{"compound": "ramsdellite-type TiO2", "system": "-2.4% uniaxial strain along [001]", "method": "r2SCAN+D3(BJ)", "strain-induced change in total energy [meV atom⁻¹]": 1.705, "uniaxial tensile stress (negative in compression) [GPa]": -2.050}
{"compound": "rhombohedral Mn2O3", "space_group": "R-3, No. 148", "system": "-3% biaxial strain in the (0001) plane", "method": "DFT (r2SCAN)", "remark": "without LO-TO splitting", "highest-frequency Γ mode without LO–TO splitting [cm⁻¹]": 639}
{"compound": "rhombohedral SnSe2", "space_group": "R-3m, No. 166", "method": "vdW-DF2", "elastic stiffness constant C13 [GPa]": 11.42, "elastic stiffness constant C33 [GPa]": 19.61, "elastic stiffness constant C44 [GPa]": 3.74, "Voigt-Reuss-Hill Poisson ratio ν_VRH": 0.296}
{"compound": "orthorhombic InGa2Sc3N6", "space_group": "Amm2, No. 38", "system": "+2% biaxial strain in the (001) plane", "method": "DFT (r2SCAN)", "volume per atom [Å^3/atom]": 13.1}
{"compound": "cubic SrVO3", "space_group": "Pm-3m, No. 221", "system": "+1.5% uniaxial strain along [110], other dimensions held", "method": "DFT-PBEsol", "remark": "doubtful", "largest on-site spin moment [μ_B]": 0.262}
{"compound": "orthorhombic C6H2Br2N2O", "space_group": "P2_12_12_1, No. 19", "method": "TASK", "calculated VBM–CBM gap [eV]": 2.32}
{"compound": "rhombohedral V4TiC5", "space_group": "R-3m, No. 166", "system": "at 6 GPa", "method": "DFT (r2SCAN)", "a [Å]": 2.937, "unit-cell parameter c [Å]": 35.97, "volumetric mass density [g/cm3]": 5.780, "mean nearest-neighbour distance [Å]": 2.066, "shortest Ti–X distance (X in the first shell) [Å]": 2.116, "maximum distance from Ti to its first-shell neighbors [Å]": 2.116}
{"compound": "orthorhombic Al3BAs3Sb", "space_group": "Amm2, No. 38", "system": "-3% uniaxial strain along [001]", "method": "hybrid DFT (HSE06)", "calculated lowest direct bandgap [eV]": 1.383, "strain-induced change in total energy [meV atom⁻¹]": 5.870, "uniaxial tensile stress (negative in compression) [GPa]": -2.779}
{"compound": "Hf2PdN", "space_group": "Cmcm", "system": "+2% uniaxial strain along [100]", "method": "HSE12s", "calculated VBM–CBM gap [eV]": 0.00}
{"compound": "tetragonal Zr4PdNi", "space_group": "I422, No. 97", "method": "DFT (r2SCAN)", "bulk elastic modulus [GPa]": 127}
{"compound": "tetragonal Pd9NiAg2", "space_group": "P4/mmm, No. 123", "system": "-1% biaxial strain in the (001) plane", "method": "TM", "remark": "doubtful: the k-mesh, or the interpolation on it, may be too coarse", "magnetic moment per atom [μ_B/atom]": 0.15}
{"compound": "trigonal SnB2O3F2", "space_group": "P31m, No. 157", "method": "hybrid DFT (HSE06)", "calculated VBM–CBM gap [eV]": 5.71, "experiment": "band gap 5.1 eV (powder, UV-vis reflectance)"}
{"compound": "rhombohedral Fe3Al3Si", "space_group": "R-3m, No. 166", "method": "PET-OMat-S (machine-learned potential)", "lowest optical phonon frequency at Γ (imaginary shown as negative) [cm⁻¹]": 92.27}
{"compound": "monoclinic Ca2LaInCu2Se6", "space_group": "Pm, No. 6", "method": "SevenNet-l3i5 (machine-learned potential)", "formation energy per atom [eV/atom]": -1.20}
{"compound": "Cr2B", "space_group": "I4/mcm", "system": "at 4.5 GPa", "method": "hybrid DFT (HSE06)", "calculated VBM–CBM gap [eV]": 0.00, "experiment": "Cr2B (tetragonal, I4/mcm) at ambient pressure: band gap 0 eV (metallic, no gap)"}
{"compound": "monoclinic C4H9As7", "space_group": "P2_1/m, No. 11", "method": "MS0", "D(E) averaged from about 0.4 eV below to about 0.4 eV above EF [states/eV per atom]": 0.091}
{"compound": "monoclinic Zn2WO4", "space_group": "C2/c, No. 15", "method": "DFT (r2SCAN)", "formation energy per atom [eV/atom]": -1.76}
{"compound": "Sn3Ge6C", "space_group": "R3m", "method": "DFT-PBEsol", "D(E) averaged from about 0.2 eV below to about 0.2 eV above EF [states/eV per atom]": 0.247}
{"compound": "Ru3CoCu6Al2", "space_group": "Cm", "system": "+4.5% uniaxial strain along [010]", "method": "PET-OMat-S (machine-learned potential)", "strain-induced change in total energy [meV atom⁻¹]": 3.414, "uniaxial tensile stress (negative in compression) [GPa]": 2.657}
{"compound": "trigonal MnTe2", "space_group": "P-3m1, No. 164", "method": "r2SCAN+rVV10", "magnetic moment per atom [μ_B/atom]": 1.05}
{"compound": "trigonal NaBaVF6", "space_group": "P312, No. 149", "system": "+0.5% biaxial strain in the (0001) plane", "method": "hybrid DFT (HSE06)", "largest on-site spin moment [μ_B]": 1.869, "strain-induced change in total energy [meV atom⁻¹]": 0.077, "direction-averaged in-plane stress σip (positive for tension) [GPa]": 0.339}
{"compound": "orthorhombic Pb3SnSeTe2S", "space_group": "Pmm2, No. 25", "system": "-0.8% biaxial strain in the (001) plane", "method": "DFT (r2SCAN)", "direction-averaged in-plane stress σip (positive for tension) [GPa]": -0.768}
{"compound": "monoclinic C13H9BrN2O2S", "space_group": "P2_1/c, No. 14", "method": "r2SCAN+D3(BJ)", "a [Å]": 4.217, "lattice constant b [Å]": 28.18, "unit-cell parameter c [Å]": 10.24, "volumetric mass density [g/cm3]": 1.853, "mean nearest-neighbour distance [Å]": 1.228, "angle between the a and c axes of the conventional cell [deg]": 96.61, "experiment": "a = 4.422, b = 28.141, c = 10.335 Å (294 K, X-ray diffraction, on the paper's own axes)"}
{"compound": "Fe6CN2", "space_group": "P-31m", "method": "rSCAN", "D(E) averaged from about 0.2 eV below to about 0.2 eV above EF [states/eV per atom]": 0.895, "DOS spin polarization near EF [%]": -30.89, "largest on-site spin moment [μ_B]": 2.133}